Calculated properties

theta-tantalum nitride (space group P-6m2) was studied in DFT-r2SCAN, where its volume equals 10.8 Å³/atom. In experiments on it, the volume is 10.78 Å³/atom (diffraction).
Within r2SCAN+rVV10, La4RuN5 (space group Immm) is found to have a volume of 16.6 Å³/atom.